DFT (PBEsol) run on Co-Ni-Zn-Ga compound CoNiZnGa (I-4m2, No. 119) finished: B0 = 186 GPa
PBEsol on HSE06 bands with spin–orbit coupling run on Ti2N2O (I4/mmm) finished: μn (directional avg., T = 300 K) = 303.3 cm²/(V s), electron mobility in the ab plane at 300 K = 454.0 cm²/(V s), μn (∥ c, T = 300 K) = 1.905 cm²/(V s), p-type carrier mobility at 300 K (orientational average) = 134.2 cm²/(V s), μh in the basal plane at 300 K = 200.4 cm²/(V s), hole mobility along the c axis at 300 K = 1.806 cm²/(V s)
r²SCAN+SOC run on MgScPt (Cmcm) finished: atomic volume = 19 Å3/atom
SCAN run on WMoSiGe3 (Cm), -0.5% uniaxial strain along [100] finished: DOS within ~0.2 eV of EF = 0.124 states/eV per atom
PET-OMat-S (machine-learned potential) run on Nb2CSb (R-3m, No. 166) (remark: without LO-TO splitting) finished: highest optical phonon frequency at Γ = 628 cm-1
MN15-L run on silver tetraiodozincate (I-4, No. 82) finished: electron band mass = 0.24 m_e
r2SCAN meta-GGA run on Y-Ni-Au-Zn compound YNiAuZn (R3m, No. 160), (0001) in-plane biaxial strain of +2.25% finished: cell length a = 4.373 Å, length of lattice vector c = 13.48 Å, mass per unit volume = 9.144 g/cc, mean nearest-neighbor separation = 2.630 Å, min. Ni–1NN distance = 2.534 Å, longest Ni bond length in the first coordination shell = 3.064 Å
r2SCAN meta-GGA run on Zn2SSe (P3m1, No. 156), uniaxial strain ε = +2.25% along [0001] finished: strain energy per atom = 3.852 meV/atom, uniaxial stress (+ tensile, − compressive) = 2.657 GPa
HSE06 hybrid DFT run on TiIrCuAl6 (P4mm) finished: DOS within ~0.2 eV of EF = 0.314 states/eV per atom
EAM (force field) run on WMoPt4 (P4/mmm) (remark: without LO-TO splitting) finished: highest optical phonon frequency at Γ = 181 cm-1
rVV10 run on SnGeO3 (R3, No. 146) finished: B0 = 45 GPa
r²SCAN+D3(BJ) run on Pt3SeS5 (R3) finished: minimum optical phonon frequency ω_min at the Γ point (imaginary modes negative) = 113.9 cm-1
r²SCAN+SOC run on Hf-Zr-Pd compound HfZr3Pd2 (P4mm, No. 99) finished: atomic volume = 20 Å3/atom
r²SCAN+rVV10 run on Bi2STeF2 (P3m1, No. 156) finished: electron band mass = 0.43 m_e
r2SCAN meta-GGA run on barium calcium zinc silicide BaCaZn2Si2 (P-3m1, No. 164), in the unit cell of BaCaZn2Ge2 finished: minimum optical phonon frequency ω_min at the Γ point (imaginary modes negative) = 82.75 cm-1
WC run on tungsten vanadium carbide WV3C4 (Pmm2, No. 25) finished: DOS within ~0.2 eV of EF = 0.927 states/eV per atom
DFT (PBEsol) run on copper indium gallium oxide Cu3In2GaO6 (C2/m, No. 12) finished: minimum optical phonon frequency ω_min at the Γ point (imaginary modes negative) = 56.26 cm-1
DFT-LDA run on strontium gold germanide Sr2Au3Ge (R-3m, No. 166), (0001) in-plane biaxial strain of +1.5% finished: DOS within ~0.2 eV of EF = 0.407 states/eV per atom
PBE0 run on GeO2 (Fddd) finished: calculated band gap Eg = 5.2 eV; vs experimental value: GeO2 (rutile, P42/mnm): band gap = 4.68 eV (10 K, optical absorption)
r2SCAN meta-GGA run on Nb-Pt compound NbPt (P2/m, No. 10) finished: mean bond length between the Pt site and its 12 nearest neighbours = 2.840 Å
DFT (PBEsol) run on Zn2SnGe2O8 (C2/m, No. 12) (remark: doubtful) finished: reciprocal of the direction-averaged inverse hole effective mass = 1.489 m_e
HSE06 hybrid DFT run on scandium aluminum gallium nitride Sc6AlGaN2 (Fm-3m, No. 225) finished: DOS within ~0.2 eV of EF = 0.396 states/eV per atom
DFT (PBEsol) run on MgYNi2Si2 (P-3m1) finished: B0 = 121 GPa
HSE06+D3(BJ) run on SeIBr (P1) finished: atomic volume = 35 Å3/atom
r2SCAN meta-GGA run on RhAsO4 (Cmmm, No. 65) finished: DOS within ~0.2 eV of EF = 0.093 states/eV per atom
MACE-MPA-0 (machine-learned potential) run on Mg4InGaAs2N8 (Pm, No. 6) finished: ΔHf = -0.4 eV atom⁻¹
PBEsol+DMFT run on TiPdTe4 (P-3m1) finished: highest long-lived on-site d-electron moment in the paramagnetic (PM) phase = 0.230 μB, largest instantaneous d-electron local moment = 1.556 μB, quasiparticle mass renormalisation = 1.191
rVV10 run on AsSeCl (P2_1/m, No. 11) finished: minimum optical phonon frequency ω_min at the Γ point (imaginary modes negative) = 64.35 cm-1
DFT (PBEsol) run on ScLiSSe (R3m, No. 160) finished: atomic volume = 21 Å3/atom
PET-OMat-S (machine-learned potential) run on barium silver silicide BaAgSi6 (P4/mmm, No. 123) finished: elastic constant C44 = 22.25 GPa, ν_VRH = 0.353, speed of sound (longitudinal, polycrystalline) = 4.743 km/s, transverse wave speed cT in a polycrystalline solid = 2.259 km/s, Debye temperature from elastic constants = 279.2 K
MS0 run on lead tungsten oxide PbWO3 (Pm-3m, No. 221) finished: atomic volume = 13 Å3/atom
HSE06 hybrid DFT run on Ge3Sn3C2 (R3m, No. 160) finished: ΔHf = 0.5 eV atom⁻¹